| Formula | Space group | Case | Theory | Remark | Result | experiment |
|---|---|---|---|---|---|---|
| TiIr2Ga | I4/mmm | - | DFT (LDA) | - | density of states within about 0.2 eV of the Fermi energy 0.253 states/eV per atom; avg. Fermi velocity v_F 7.409 10⁵ m/s | - |
| BaCaAs2 | P-6m2 | +2% uniaxial strain along [1-100] | hybrid DFT (HSE06) | - | volume 32 Å³/atom | - |
| MgScB4 | Pmma | 2 + 2 superlattice | DFT-PBEsol | - | volume 10 Å³/atom | - |
| C3BrN | P21/m | on the lattice of C3ClN | RS-DDH | - | calculated band gap E_g 5.8 eV | - |
| ZnHgO2 | R-3m | - | AFQMC | - | cohesive energy of the solid 2.818 eV per atom | - |
| MgSn2ZnSe4 | P-42m | - | DFT-PBEsol | - | ΔH_f -0.5 eV per atom | - |
| TaCu2Al3 | P4mm | - | MACE-MPA-0 (machine-learned potential) | - | ΔH_f -0.1 eV per atom | - |
| Mg2BN2Cl | C2/c | - | SCAN+rVV10 | - | electron band mass 0.40 m0 | - |
| Sc3C2 | R-3m | - | hybrid DFT (HSE06) | - | calculated band gap E_g 0.0 eV | - |
| lead monoxide (PbO) | Pnma | -3% biaxial strain in the (100) plane, other dimensions held | r2SCAN+rVV10 | - | avg. NN distance r_NN 2.222 Å; shortest center-to-vertex distance in the Pb coordination polyhedron 2.222 Å | - |
| Hf3C2N | I4/mmm | - | hybrid DFT (HSE06) | - | ΔH_f -1.4 eV per atom | - |
| PdO2F | C2221 | - | hybrid DFT (HSE06) | without LO-TO splitting | ω_max(Γ) 1159 1/cm | - |
| In7PAs6 | R3m | at 6 GPa | r2SCAN+D3(BJ)-ATM | - | calculated minimum direct energy gap 0.685 eV | - |
| SrInAlTe2Se2 | Pnc2 | - | PET-MAD-S 1.6 (machine-learned potential) | - | bulk modulus K 26 GPa | - |
| TiVZn4 | F-43m | - | r2SCAN-L | not the ground state; doubtful: differences from other cells or methods may come from unequal k-meshes, smearings or other settings | maximum local spin moment 2.118 μ_B | - |
| Ca2Mn3AgGe4 | C222 | - | hybrid DFT (HSE06) | - | density of states within about 0.4 eV of the Fermi energy 0.260 states/eV per atom; degree of spin polarisation around E_F -25.25 %; maximum local spin moment 4.389 μ_B; ΔH_mix relative to CaAg2Ge2 (I4/mmm) and CaMn2Ge2 (I4/mmm) -15.24 meV/atom | - |
| Ag2Al3 | I4/mmm | - | DFT (LDA) | - | density of states within about 0.2 eV of the Fermi energy 0.260 states/eV per atom | - |
| In2Al2N3P | Pmm2 | - | hybrid DFT (HSE06) | doubtful: it includes the strain energy of another functional's geometry | ΔH_f -0.4 eV per atom | - |
| In2Al2NSb3 | Pmm2 | - | rMS-RPBEl | - | density of states within about 0.4 eV of the Fermi energy 0.197 states/eV per atom | - |
| tetragonal rutile stannic oxide | - | +2.4% biaxial strain in the (110) plane | rigid-ion Morse (force field) | - | strain energy 20.62 meV/atom; mean in-plane normal stress in the tension-positive convention 10.93 GPa | - |
| Ti3Fe3Ir3InGa2 | Imm2 | - | hybrid DFT (HSE06) | - | volume 14 Å³/atom | - |
| InGa4P5 | R3m | +2% uniaxial strain along [0001] | GFN1-xTB (tight binding) | - | strain energy 3.462 meV/atom; uniaxial stress (tension positive) 2.395 GPa | - |
| γ-trisilicon tetranitride | Fd-3m | - | sX-LDA | - | volume 8 Å³/atom | Si3N4 (P63/m): volume 10.39 Å³/atom (200 K, diffraction) |
| Cu2ZnSnS2Te2 | Fmm2 | at 4 GPa | DFT (r2SCAN) | - | minimum optical phonon frequency ω_min at the Γ point (imaginary modes negative) 48.15 1/cm | - |
| Hf2Ti2CN3 | P-3m1 | on the lattice of Hf2Zr2CN3 | optB86b-vdW | - | density of states within about 0.2 eV of the Fermi energy 0.358 states/eV per atom | - |
| Sc2BN3 | C2/m | - | DFT (r2SCAN) | - | minimum optical phonon frequency ω_min at the Γ point (imaginary modes negative) -303.0 1/cm | - |
| NaRhSe2 | R-3m | - | DFT (r2SCAN) | - | electron band mass 0.31 m0 | - |
| rhombohedral arsenic(III) telluride | - | -0.8% biaxial strain in the (0001) plane | DFT (LDA) | without LO-TO splitting | ω_max(Γ) 202 1/cm | unstrained As2Te3 (R-3m): highest zone-centre phonon 198.3 cm⁻¹ (powder, 295 K, Raman scattering) |
| PbF3 | Fm-3m | on the lattice of SnF3 | hybrid DFT (HSE06) | - | calculated minimum direct energy gap 3.303 eV | - |
| Sn2BiSbS5 | R3m | - | vdW-DF-cx | doubtful: it includes the strain energy of another functional's geometry | ΔH_f -0.4 eV per atom | - |
| MgNiP | P-6m2 | - | DFT (r2SCAN) | - | ΔH_f -0.6 eV per atom | - |
| Sr3ZnCuO5 | Imm2 | - | vdW-DF2 | - | density of states within about 0.4 eV of the Fermi energy 0.086 states/eV per atom | - |